Calculated properties

MACE-MPA-0 (machine-learned potential) predicts that hcp Sc (P6_3/mmc, hexagonal) (remark: without LO-TO splitting) has a highest-frequency Γ mode without LO–TO splitting of 224 cm^-1. Experiment gives it a highest zone-centre phonon of 230.5 cm⁻¹ (inelastic neutron scattering).
DFT-PBEsol predicts that VAsH (Cmmm) (remark: not the ground state) has a calculated band gap of 0.00 eV.
DFT (LDA) predicts that Al3P2As (P3m1, trigonal) has an a of 3.888 Å, a c-axis lattice parameter of 9.522 Å, a density ρ of 2.902 g cm⁻³ and a mean NN distance of 2.365 Å.
DFT (LDA) predicts that PbSnSe2 (P4mm, tetragonal) (remark: doubtful: the cell is unstable against strain in DFT) has an elastic modulus C11 of 22.94 GPa, an elastic modulus C12 of 101.8 GPa, an elastic modulus C13 of 27.94 GPa, an elastic modulus C33 of 43.73 GPa and an elastic modulus C44 of -5.33 GPa.